{"compound": "Sc3Al2N5", "space_group": "I4/mmm", "method": "r2SCAN meta-GGA", "remark": "without LO-TO splitting", "highest phonon wavenumber at q = 0 (without LO–TO splitting) [1/cm]": 820}
{"compound": "SbGaSe2Te", "space_group": "Cm, no. 8", "method": "rev-vdW-DF2", "theoretical band gap [eV]": 0.00}
{"compound": "Ta6NiPt3", "space_group": "Amm2, no. 38", "method": "r2SCAN meta-GGA", "electronic density of states near the Fermi level (within about 0.2 eV) [states/eV per atom]": 0.755}
{"compound": "AlB3P4", "space_group": "Cm", "system": "-0.8% biaxial strain in the (010) plane", "method": "SCAN", "theoretical band gap [eV]": 0.86}
{"compound": "ordered Sc0.25Ga0.5Al0.25N", "space_group": "P3m1, no. 156", "method": "DFT (PBEsol)", "average volume per atom [A^3/atom]": 11.8}
{"compound": "Cs2SCl6", "space_group": "Fm-3m, no. 225", "method": "DFT (PBEsol)", "elastic modulus C44 [GPa]": 7.69, "Poisson's ratio (Voigt–Reuss–Hill average)": 0.266, "polycrystalline longitudinal sound velocity [km/s]": 2.527, "polycrystalline shear wave velocity [km/s]": 1.428, "Debye characteristic temperature from elastic data [K]": 153.7}
{"compound": "Pd2Ag2Al", "space_group": "Fmmm, no. 69", "method": "DFT (PBEsol)", "average volume per atom [A^3/atom]": 15.1}
{"compound": "EuGe2-type BaSi2", "system": "at 2 GPa", "method": "HSE03", "average volume per atom [A^3/atom]": 24.5, "lab value": "BaSi2 (P-3m1) at ambient pressure: volume 25.20 Å³/atom (diffraction)"}